* tetragonal zirconium dioxide, under +1.5% shear between [100] and [001]: DD-RSH-CAM+SOC theoretical bandgap 6.80 eV; vs observed: unstrained ZrO2 (tetragonal, P42/nmc): band gap = 5.8 eV
* Pb2AlTaO6 in Fm-3m: WC theoretical direct band gap 2.628 eV
* ordered Cd0.2Zn0.8Se0.2Te0.8 in R3m, +2.4% (10-10) biaxial strain, out-of-plane dimension fixed: PET-MAD-S 1.6 (machine-learned potential) (remark: without LO-TO splitting) highest Γ-point phonon frequency 208 cm-1
* La2ZrScGe2 in Immm, P = 8 GPa: DFT (PBEsol) softest optical mode frequency at q = 0 (negative if unstable) 61.97 cm-1
* Sr3STe2 in P-3m1: GLLB-SC CBM effective mass 0.40 mₑ
* ordered NaZnP0.5As0.5 in P-6m2: WC E_form -0.40 eV per atom
* Ni2In in Fd-3m: r²SCAN+rVV10 V/N 13.4 Å³/atom; vs observed: Ni2In (P63/mmc): volume = 12.97 Å³/atom (diffraction)
* MoRu2Si in P4/mmm: SCAN+rVV10 V/N 13.3 Å³/atom
* rhombohedral bismuth ferrite, biaxial ε_∥ = +2%, (10-10) plane: r2SCAN meta-GGA softest optical mode frequency at q = 0 (negative if unstable) 70.64 cm-1
* Sn2SiGe3 in P3m1: optB88-vdW density of states within about 0.2 eV of the Fermi energy 0.068 states/eV per atom
* MgY3O in Pm-3m: BEEF-vdW V/N 22.8 Å³/atom
* c-boron phosphide, [110] axis strained uniaxially by +2%: r2SCAN meta-GGA mass per unit volume 2.927 g cm⁻³, average nearest-neighbor distance 1.965 angstrom, min. B–1NN distance 1.965 angstrom, longest B–neighbour distance in the first coordination sphere 1.984 angstrom, mean transverse normal strain -0.215 %; vs observed: unstrained BP (F-43m): density = 2.89 g/cm³